Computed values

According to PBE+D3, ordered InSb0.25As0.5P0.25 (#111) (remark: without LO-TO splitting) has a highest optical phonon frequency at Γ of 281 1/cm.

At the PBE level, CoAl3 (#123) (remark: without LO-TO splitting) shows a highest optical phonon frequency at Γ of 307 1/cm.

According to PBEsol, fcc scandium dihydride (remark: without LO-TO splitting) has a highest optical phonon frequency at Γ of 1208 1/cm.

Experiment gives unstrained TiO2 (rutile, P42/mnm) a highest zone-centre phonon of 24.78 THz (B2g mode, Raman scattering). According to GFN1-xTB (tight binding), rutile titanium dioxide (-3% biaxial strain in the (100) plane) (remark: without LO-TO splitting) has a highest optical phonon frequency at Γ of 683 1/cm.

At the revPBE level, Ru (ruthenium) (remark: without LO-TO splitting) shows a highest optical phonon frequency at Γ of 246 1/cm.

According to r2SCAN, Na3BiSe4 (#217) (remark: without LO-TO splitting) has a highest optical phonon frequency at Γ of 214 1/cm.

According to r2SCAN, TiAl (titanium aluminide) (#65) (remark: without LO-TO splitting) has a highest optical phonon frequency at Γ of 315 1/cm.

According to LDA, HfSi7C8 (#156) (remark: without LO-TO splitting) has a highest optical phonon frequency at Γ of 925 1/cm.

At the PBEsol level, YGaAl2N4 (#8) (remark: without LO-TO splitting) shows a highest optical phonon frequency at Γ of 719 1/cm.

According to PBE, BaCu2PI (#107) (remark: without LO-TO splitting) has a highest optical phonon frequency at Γ of 338 1/cm.

According to MACE-MPA-0 (machine-learned potential), W2Al (#136) (remark: without LO-TO splitting) has a highest optical phonon frequency at Γ of 338 1/cm.

According to PET-OMAD-S (machine-learned potential), ordered Cd0.5Zn0.5S0.5Se0.5 (#156) (remark: without LO-TO splitting) has a highest optical phonon frequency at Γ of 317 1/cm.

According to PET-OMat-S (machine-learned potential), MoNb (#123) (remark: without LO-TO splitting) has a highest optical phonon frequency at Γ of 247 1/cm.

According to GFN1-xTB (tight binding), ordered Ge0.75Si0.25 (#166) (+1.5% biaxial strain in the (0001) plane) (remark: without LO-TO splitting) has a highest optical phonon frequency at Γ of 375 1/cm.

At the MACE-MPA-0 (machine-learned potential) level, ordered Ge0.1Si0.9 (#82) (remark: without LO-TO splitting) shows a highest optical phonon frequency at Γ of 414 1/cm.

At the PBE level, rock-salt vanadium nitride (remark: without LO-TO splitting) shows a highest optical phonon frequency at Γ of 359 1/cm.

At the PBE+D3 level, GeSSe (#156) (+1% uniaxial strain along [1-100]) (remark: without LO-TO splitting) shows a highest optical phonon frequency at Γ of 346 1/cm.

At the MACE-MPA-0 (machine-learned potential) level, ordered Cd0.5Zn0.5Te (#160) (remark: without LO-TO splitting) shows a highest optical phonon frequency at Γ of 158 1/cm.

At the PET-OMat-S (machine-learned potential) level, AuAg3Sn4 (#12) (remark: doubtful: it relaxed to a cell whose proportions differ from the given one's by over 8%; without LO-TO splitting) shows a highest optical phonon frequency at Γ of 171 1/cm.

According to PET-OMat-S (machine-learned potential), PbCdSeTe (#156) (remark: without LO-TO splitting) has a highest optical phonon frequency at Γ of 153 1/cm.

According to PET-OMat-S (machine-learned potential), Mg5S4Se (R3m) (remark: without LO-TO splitting) has a highest optical phonon frequency at Γ of 396 1/cm.

At the PBE level, InGaN2 (P3m1) (-4.5% uniaxial strain along [1-100]) (remark: without LO-TO splitting) shows a highest optical phonon frequency at Γ of 632 1/cm.

In experiments on InP (F-43m), the highest zone-centre phonon is 304 cm⁻¹ (at room temperature, by Raman scattering, on a single crystal). According to GFN1-xTB (tight binding), wurtzite indium phosphide (#186) (+2% biaxial strain in the (0001) plane) (remark: without LO-TO splitting) has a highest optical phonon frequency at Γ of 326 1/cm.

According to PET-OMAD-S (machine-learned potential), SnWSe5 (I4mm) (remark: without LO-TO splitting) has a highest optical phonon frequency at Γ of 310 1/cm.

At the rigid-ion Morse (force field) level, ordered Ba0.5Sr0.5ZrO3 (#121) (remark: without LO-TO splitting) shows a highest optical phonon frequency at Γ of 943 1/cm.

According to LDA, Pb2OS (P-4m2) (remark: without LO-TO splitting) has a highest optical phonon frequency at Γ of 248 1/cm.

According to PBE+D3(BJ), β-magnesium chloride (#164) (remark: without LO-TO splitting) has a highest optical phonon frequency at Γ of 349 1/cm.

According to MACE-MPA-0 (machine-learned potential), RuCo3Cu2 (#47) (remark: without LO-TO splitting) has a highest optical phonon frequency at Γ of 242 1/cm.

According to PBE, Sc2InN3 (#71) (remark: without LO-TO splitting) has a highest optical phonon frequency at Γ of 532 1/cm.

According to SevenNet-0 (machine-learned potential), Bi2TaOsO8 (#82) (remark: without LO-TO splitting) has a highest optical phonon frequency at Γ of 773 1/cm.

At the PBE level, ordered HgS0.5Te0.5 (#156) (on the lattice of Cd2STe) (remark: without LO-TO splitting) shows a highest optical phonon frequency at Γ of 227 1/cm.

According to r2SCAN, ordered Zr0.5Hf0.5O2 (#14) (remark: without LO-TO splitting) has a highest optical phonon frequency at Γ of 790 1/cm.